At the DFT-r2SCAN level, B2 RuAl shows a cell length a of 2.982 Å. As measured, RuAl (Pm-3m) has a = 2.992 Å (diffraction).
According to DFT-r2SCAN, zinc-blende InP in F-43m has a theoretical band gap E_g of 1.00 eV. Measurements on it find a band gap of 1.35 eV (sphalerite, at Γ).
According to revTPSS, YCu2 in Imma has a bulk modulus B_0 of 94 GPa.
According to B3LYP, zabuyelite (Li2CO3) (remark: of the electrons alone, at long wavelengths) has an optical index n of 1.50 and a refractive index anisotropy (Δn) of 0.140. Experiment gives it a refractive index of 1.43 (monoclinic, at 589 nm, lower of two listed values).
According to DFT-PBE, Ca2Fe2O5 in Pnma has a Fe spin moment of 3.49 Bohr magnetons. Experimentally, it has an ordered moment of 4.5 μB (for Fe, 4.2 K).
At the revPBE level, AlO(OH) in Pmn2_1 shows a formation enthalpy of -2.07 eV/atom. Experimentally, AlO(OH) (boehmite, Cmcm) has a formation enthalpy of -987.4 kJ/mol (298 K).
According to r2SCAN+D3, orthorhombic GdMnO3 has a formation enthalpy of -3.02 eV/atom.
According to r2SCANh, BaCuTeF in P4/nmm has a formation enthalpy of -2.21 eV/atom.
At the vdW-DF3-opt2 level, ReB4 in P6_3/mmc shows a formation enthalpy of -0.19 eV/atom.
According to optB86b-vdW, Er3Al5O12 garnet has a formation enthalpy of -3.50 eV/atom.
According to PET-OMat (a learned potential that was trained on PBE), at its own relaxed structure and not DFT's, ε-FeSi in P2_13 has a formation enthalpy of -0.51 eV/atom. As measured, it has a formation enthalpy of -80.3 kJ/mol (298 K).
At the rev-vdW-DF2 level, dimorphite (As4S3) shows a formation enthalpy of -0.10 eV/atom.